Computed values

crystal & space group & case & experiment & method & remark & result \\
\hline
Ca$_2$Ti$_3$O$_8$ (calcium titanium oxide) & C2/m & (1 1 0) surface plane, film 5.2 angstroms in thickness & - & r2SCAN+D3(BJ) & - & E$_{surf}$ 1.17 J/m2 \\
melilite-type strontium zinc silicate & - & Sb incorporated on the Zn sublattice, on 1 of 4 sublattice sites & - & HSE06 & - & computed largest gap near E$_F$ 1.946 eV; computed ε(lowest unoccupied) − ε(highest occupied) 1.946 eV; total spin magnetic moment of the cell 1 μ_B; maximum spin magnetic moment on a single atom 0.198 μ_B \\
Au-Ag-Al compound Au$_8$Ag$_3$Al$_2$ & Cmmm & Si incorporated on the Al sublattice, on 1 of 4 sublattice sites & - & r2SCAN & - & ΔE$_{sub}$ 1.10 eV \\
Ga-Bi compound Ga$_3$Bi & P4mm & - & - & r2SCAN & - & density of states within about 0.4 eV of the Fermi energy 0.453 states/eV per atom \\
Hf$_2$NbGe$_2$ (hafnium niobium germanide) & P4/mbm & - & - & optB88-vdW & - & density of states within about 0.4 eV of the Fermi energy 0.501 states/eV per atom \\
Ca$_2$Cu$_3$O$_5$ (calcium copper oxide) & Cmmm & (1 0 0) surface plane, film 7.7 angstroms in thickness & - & HSE06 & - & computed VBM–CBM gap 0.00 eV \\
Hf-Nb-Zn compound Hf$_2$Nb$_2$Zn & I4/mmm & (1 0 1) surface plane, film 9.8 angstroms in thickness & - & r2SCAN & - & E$_{surf}$ 2.36 J/m2 \\
Cl$_2$CrO$_2$Tl & Pmm2 & Co incorporated on the Cr sublattice, on 1 of 4 sublattice sites & - & HISS & - & computed largest gap near E$_F$ 1.572 eV; computed ε(lowest unoccupied) − ε(highest occupied) 1.206 eV; total spin magnetic moment of the cell 11 μ_B; maximum spin magnetic moment on a single atom 2.656 μ_B \\
Ba2InPbP & P21/m & (010) surface, 7.1 Å film & - & PBEsol & - & E$_{surf}$ 0.61 J/m2 \\
Rh-Ir-Pt compound Rh$_{15}$IrPt$_{20}$ & Cm & - & - & r2SCAN-L & - & density of states within about 0.4 eV of the Fermi energy 1.582 states/eV per atom \\
SrZn$_2$P$_2$ (strontium zinc phosphide) & I4/mmm & (1 0 0) surface plane, film 11.7 angstroms in thickness & SrZn2P2 (P-3m1): ionisation energy 5 eV (powder, photoelectron yield spectroscopy) & PBEsol & - & ionization energy 3.70 eV \\
InSSbTe$_2$ & Pm & - & - & r2SCAN+D3(BJ) & - & atomic volume 29.0 Å3/atom \\
Ti-Nb-Ru compound Ti$_3$NbRu$_4$ & P4/mmm & (1 1 0) surface plane, film 4.3 angstroms in thickness & - & r2SCAN+rVV10 & - & computed VBM–CBM gap 0.00 eV \\
CdS (cadmium sulphide) & R3m & (11$\bar{2}$0) surface plane, film 10.3 angstroms in thickness & CdS (phase not stated): ionisation energy 7.26 eV (photothreshold) & r2SCAN & - & ionization energy 6.27 eV \\
ordered Ga$_{0.5}$Al$_{0.5}$As$_{0.75}$Sb$_{0.25}$ & Cm & neutral Sb vacancy (site 1 of 2), 48-atom supercell, referenced to the pure elements & - & PBEsol & doubtful & formation enthalpy 2.07 eV \\
FeGe2 & - & (100) film, about 9 Å thick, with Si for the outermost Ge & - & PBEsol & - & density of states within about 0.2 eV of the Fermi energy 0.629 states/eV per atom; spin polarization P close to the Fermi level -30.73 %; maximum spin magnetic moment on a single atom 1.531 μ_B \\
At$_6$Rb$_2$Te & I4/m & (1 0 1) surface plane, film 20.2 angstroms in thickness & - & r2SCAN+SOC & doubtful: it includes the strain energy of another functional's geometry & E$_{surf}$ 0.07 J/m2 \\
Ti2Zr2Se7Te & Pm & - & - & r2SCAN+rVV10 & - & length of lattice vector a 6.416 Å; lattice constant b 3.701 Å; cell parameter along the c axis 12.48 Å; crystal density 5.372 g/cm^3; avg. NN distance r$_{NN}$ 2.609 Å; lattice parameter β (conventional cell) 90.09 ° \\
YInO$_3$ (yttrium indium oxide) & Pnma & (1 0 0) surface plane, film 11.6 angstroms in thickness & - & HSE06 & - & computed E$_g$^dir 3.446 eV \\
Ca$_4$PbTe$_5$ (calcium lead telluride) & I4/mmm & - & - & vdW-DF3-opt2 & doubtful: it includes the strain energy of another functional's geometry & heat of formation -1.44 eV per atom \\
Ti$_2$RhN (titanium rhodium nitride) & R$\bar{3}$m & (11$\bar{2}$0) surface plane, film 8.7 angstroms in thickness & - & r2SCAN & - & vacuum work function 3.52 eV \\
CMoS & Cmc2$_1$ & (0 1 0) surface plane, film 15.1 angstroms in thickness & - & LDA & - & computed VBM–CBM gap 0.00 eV \\
BrClLi$_4$O & Cmcm & - & - & r2SCAN & - & Li$_4$OBr$_2$–Li$_4$OCl$_2$ mixing energy (I4/mmm endmembers as reference) 5.795 meV atom⁻¹ \\
CaMgP$_2$Se$_6$ & R3 & 2D sheet, layer count 2 & - & r2SCAN+D3(BJ) & - & hole effective mass (harmonic mean over directions) 0.820 m_e \\
BCCa$_2$Ru$_2$ & P4mm & - & - & PBEsol & doubtful & VRH Poisson's ratio 0.137 \\
Mn-Ga compound Mn$_3$Ga$_4$ & R$\bar{3}$m & neutral Mn vacancy (14-fold site), supercell of 28 atoms, under gallium-rich conditions & - & HSE06 & doubtful: it includes the strain energy of another functional's geometry & formation enthalpy -0.24 eV \\
Ba$_2$Si$_3$ (barium silicide) & Cmcm & - & - & PBEsol & - & density of states within about 0.4 eV of the Fermi energy 0.483 states/eV per atom \\
La4As2SbBi & P2/m & neutral La vacancy (next to 3 As, 1 Bi and 2 Sb), 32-atom cell, from the pure elements & - & r2SCAN & - & formation enthalpy 5.83 eV \\
Ti$_5$Se$_4$ (titanium selenide) & I4/m & Cr incorporated on the Ti sublattice (7-fold site), on 1 of 15 sublattice sites & - & PBEsol & - & density of states within about 0.4 eV of the Fermi energy 0.685 states/eV per atom \\
Na$_2$NiO$_2$ (sodium nickel oxide) & Cmc2$_1$ & Cr incorporated on the Ni sublattice, on 1 of 6 sublattice sites & - & r2SCAN & - & total spin magnetic moment of the cell 4 μ_B \\
BaAgBiSe3 & P21/m & - & - & PBEsol & - & K$_0$ 40 GPa \\
MgCoCuO4 & Imma & neutral Co vacancy, 28-atom cell & - & r2SCAN & - & mean outward displacement of first-shell atoms from the defect site 0.226 Å; largest atomic shift in the host crystal 0.344 Å \\